Computed values

When Zr2Ta3N5 (R-3m) (at 20 GPa) is calculated with r2SCAN, the lattice constant a is 3.105 Å, the lattice constant c is 37.83 Å, the density is 12.55 g/cm³ and the mean distance to the nearest neighbour is 2.173 Å.
We ran PBE on tetragonal Ba2RuTaO6 (P4/mmm) (+2% biaxial strain parallel to (001)) and found that its lattice constant a is 4.177 Å, its lattice constant c is 8.059 Å, its density is 7.707 g/cm³, its mean distance to the nearest neighbour is 2.187 Å, its shortest distance from Ru to its first shell of neighbours is 2.073 Å and its longest distance from Ru to its first shell of neighbours is 2.089 Å.
When trigonal Ca3PSb (P3m1) (under an applied pressure of 2 GPa) is calculated with PBEsol, the lattice constant a is 4.855 Å, the lattice constant c is 6.773 Å, the density is 3.279 g/cm³, the mean distance to the nearest neighbour is 2.926 Å and the mean distance from the Ca site to its first shell of neighbours is 3.245 Å.
When trigonal PbSiCSn (P3m1) (under an applied pressure of 3 GPa) is calculated with rev-vdW-DF2, the lattice constant a is 3.312 Å, the lattice constant c is 25.86 Å, the density is 7.425 g/cm³, the mean distance to the nearest neighbour is 2.311 Å, the shortest distance from Sn to its first shell of neighbours is 2.119 Å and the longest distance from Sn to its first shell of neighbours is 3.557 Å.
When Pb2NbZrO6 (P4/mmm) is calculated with PBE, the lattice constant a is 4.136 Å, the lattice constant c is 8.278 Å, the density is 8.145 g/cm³, the mean distance to the nearest neighbour is 2.223 Å, the shortest distance from O to its first shell of neighbours is 2.014 Å and the longest distance from O to its first shell of neighbours is 2.125 Å.
When clausthalite (lead selenide) (-2% biaxial strain parallel to (111)) is calculated with PBE, the lattice constant a is 6.178 Å, the density is 8.069 g/cm³, the mean distance to the nearest neighbour is 3.089 Å, the shortest distance from Se to its first shell of neighbours is 3.089 Å, the longest distance from Se to its first shell of neighbours is 3.089 Å and the strain normal to the (111) plane is 2.014 %. In the lab, unstrained PbSe (Fm-3m) shows a = 6.124 Å (298 K). In the lab, unstrained PbSe (rock salt, Fm-3m) shows a density of 8.26 g/cm³.
We ran r2SCAN on tetragonal TaPtGe (P4/nmm) (under an applied pressure of 4 GPa) and found that its lattice constant a is 3.876 Å, its lattice constant c is 6.633 Å, its density is 14.95 g/cm³, its mean distance to the nearest neighbour is 2.591 Å, its shortest distance from Ta to its first shell of neighbours is 2.741 Å and its longest distance from Ta to its first shell of neighbours is 2.859 Å.
When TiMoN2 (P-6) (+3% biaxial strain in the (0001) plane) is calculated with PBEsol, the lattice constant a is 5.211 Å, the lattice constant c is 5.469 Å, the density is 6.655 g/cm³, the mean distance to the nearest neighbour is 2.041 Å, the shortest distance from N to its first shell of neighbours is 2.000 Å and the longest distance from N to its first shell of neighbours is 2.126 Å.
We ran PBE on rhombohedral Ca3Co6NiB2 (R-3m) and found that its lattice constant a is 5.108 Å and its lattice constant c is 21.40 Å.
We ran r2SCAN on trigonal Rh3Si2 (P-3m1) (+1% biaxial strain parallel to (0001)) and found that its lattice constant a is 4.007 Å, its lattice constant c is 4.998 Å, its density is 8.716 g/cm³, its mean distance to the nearest neighbour is 2.417 Å, its shortest distance from Si to its first shell of neighbours is 2.392 Å and its longest distance from Si to its first shell of neighbours is 2.606 Å.
We ran PBE on orthorhombic LaScO3 (Pnma) (-2.4% biaxial strain in the (001) plane) and found that its lattice constant a is 5.698 Å, its lattice constant b is 7.950 Å, its lattice constant c is 5.808 Å, its density is 5.854 g/cm³, its mean distance to the nearest neighbour is 2.152 Å and its shortest distance from La to its first shell of neighbours is 2.389 Å. Measurements on LaScO3 (Pnma) find a = 5.791, b = 8.095, c = 5.68 Å (diffraction, on the paper's own axes). Measurements on unstrained LaScO3 (perovskite, Pnma) find a density of 5.786 g/cm³ (from unit-cell volume).
When orthorhombic TaWMo2Se8 (Pmm2) (-2.4% biaxial strain parallel to (010)) is calculated with PBE+D3(BJ), the lattice constant a is 3.238 Å, the lattice constant b is 12.76 Å, the lattice constant c is 5.615 Å, the density is 8.509 g/cm³, the mean distance to the nearest neighbour is 2.528 Å and the shortest distance from W to its first shell of neighbours is 2.524 Å.
When aluminum nitride (-1.5% biaxial strain parallel to (0001)) is calculated with PBE, the lattice constant a is 3.082 Å, the lattice constant c is 5.056 Å, the density is 3.273 g/cm³, the mean distance to the nearest neighbour is 1.884 Å, the shortest distance from Al to its first shell of neighbours is 1.884 Å and the longest distance from Al to its first shell of neighbours is 1.909 Å. When unstrained AlN (hexagonal, P63mc) is measured, the density is 3.26 g/cm³ (theoretical). When unstrained AlN (wurtzite, P63mc) is measured, a = 3.112, c = 4.981 Å.
When V2WMoS8 (Pmm2) (-1.6% biaxial strain in the (010) plane) is calculated with PBE+D3(BJ), the lattice constant a is 3.094 Å, the lattice constant b is 11.85 Å, the lattice constant c is 5.371 Å, the density is 5.381 g/cm³, the mean distance to the nearest neighbour is 2.343 Å and the shortest distance from V to its first shell of neighbours is 2.328 Å.
We ran PBEsol on tetragonal ScTaPd6 (P4/mmm) and found that its lattice constant a is 3.923 Å, its lattice constant c is 7.863 Å, its density is 11.86 g/cm³, its mean distance to the nearest neighbour is 2.747 Å, its shortest distance from Sc to its first shell of neighbours is 2.774 Å and its longest distance from Sc to its first shell of neighbours is 2.816 Å.
When rhombohedral InAlPAs (R3m) is calculated with PBE, the lattice constant a is 4.116 Å, the lattice constant c is 20.32 Å, the density is 4.139 g/cm³, the mean distance to the nearest neighbour is 2.497 Å, the shortest distance from P to its first shell of neighbours is 2.474 Å and the longest distance from P to its first shell of neighbours is 2.579 Å.
We ran PBEsol on rhombohedral In2CS (R3m) (+1% biaxial strain parallel to (0001)) and found that its lattice constant a is 3.833 Å, its lattice constant c is 19.72 Å, its density is 5.435 g/cm³, its mean distance to the nearest neighbour is 2.277 Å, its shortest distance from C to its first shell of neighbours is 2.153 Å and its longest distance from C to its first shell of neighbours is 2.249 Å.
When a two-dimensional (2D) nanosheet of gallium(II) sulfide is calculated with PBE, the lattice constant a is 3.624 Å, the mean distance to the nearest neighbour is 2.358 Å, the height between the outermost atoms is 4.645 Å, the shortest distance from S to its first shell of neighbours is 2.358 Å and the longest distance from S to its first shell of neighbours is 2.358 Å.
When orthorhombic CoNiGe2 (Pmc21) (-2% biaxial strain parallel to (100)) is calculated with PBE, the lattice constant a is 3.522 Å, the lattice constant b is 5.825 Å, the lattice constant c is 5.193 Å, the density is 8.195 g/cm³, the mean distance to the nearest neighbour is 2.336 Å and the shortest distance from Ni to its first shell of neighbours is 2.340 Å.
We ran PBE on rhombohedral HgZnS2 (R3m) and found that its lattice constant a is 4.029 Å, its lattice constant c is 19.99 Å, its density is 5.852 g/cm³, its mean distance to the nearest neighbour is 2.417 Å, its shortest distance from Zn to its first shell of neighbours is 2.341 Å and its longest distance from Zn to its first shell of neighbours is 2.429 Å.
When tetragonal tungsten(VI) oxide (P4/ncc) is calculated with r2SCAN, the lattice constant a is 5.221 Å, the lattice constant c is 7.946 Å, the density is 7.110 g/cm³, the mean distance to the nearest neighbour is 1.818 Å, the shortest distance from W to its first shell of neighbours is 1.739 Å and the longest distance from W to its first shell of neighbours is 1.896 Å. In experiments on WO3 (P4/ncc), a = 5.288, c = 7.863 Å (diffraction). In experiments on WO3 (P21/c), the density is 7.16 g/cm³ (specific gravity).
We ran PBEsol on tetragonal TiNbN2 (P4/mmm) (uniaxial [001] strain of -1.6%) and found that its lattice constant a is 3.054 Å, its lattice constant c is 4.222 Å, its density is 7.120 g/cm³, its mean distance to the nearest neighbour is 2.111 Å, its shortest distance from Ti to its first shell of neighbours is 2.111 Å and its longest distance from Ti to its first shell of neighbours is 2.159 Å.
We ran LDA on rhombohedral Zn2SnGeO6 (R3) and found that its lattice constant a is 5.101 Å, its lattice constant c is 13.63 Å, its density is 6.778 g/cm³ and its mean distance to the nearest neighbour is 1.932 Å.
When monoclinic In2AlPSb2 (C2/m) is calculated with PBE, the lattice constant a is 6.146 Å, the lattice constant b is 5.877 Å, the lattice constant c is 17.78 Å, the density is 5.499 g/cm³, the mean distance to the nearest neighbour is 2.668 Å and the β of the conventional cell is 92.47 °.